half-Heusler ZrNiSn (F-43m); DFT (LDA) (remark: without LO-TO splitting); highest zone-center phonon: 233 cm-1
MoCaSr$_2$O$_6$ (Fm-3m), pressure: 3 GPa; PET-OMat-S (machine-learned potential) (remark: without LO-TO splitting); highest zone-center phonon: 827 cm-1
CdCl$_2$ (R-3m), (0001) biaxial strain, ε = +2%; PBE+D3(BJ) (remark: without LO-TO splitting); highest zone-center phonon: 217 cm-1
B2 NiAl (Pm-3m), -1.6% biaxial strain in the (111) plane; PET-OMat-S (machine-learned potential) (remark: without LO-TO splitting); highest zone-center phonon: 319 cm-1
Ge$_2$Si (I-4m2), under biaxial strain of +2% in the (110) plane, other dimensions fixed; DFT-PBEsol (remark: without LO-TO splitting); highest zone-center phonon: 385 cm-1
K2PtCl6-type Rb$_2$TeCl$_6$; PET-OMAD-S (machine-learned potential) (remark: without LO-TO splitting); highest zone-center phonon: 286 cm-1 [experiment: highest zone-centre phonon = 300 cm⁻¹ (powder, Raman)]
GeSi$_3$ (Imm2), under biaxial strain of +1.5% in the (010) plane, other dimensions fixed; GFN1-xTB (tight binding) (remark: without LO-TO splitting); highest zone-center phonon: 413 cm-1 [experiment: Si0.75Ge0.25 (diamond-type random alloy, Fd-3m): highest zone-centre phonon = 502 cm⁻¹ (film, 300 K, Raman scattering)]
TaMoS4 (P-6m2), +1% biaxial strain in the (0001) plane; PBE+D3(BJ) (remark: without LO-TO splitting); highest zone-center phonon: 441 cm-1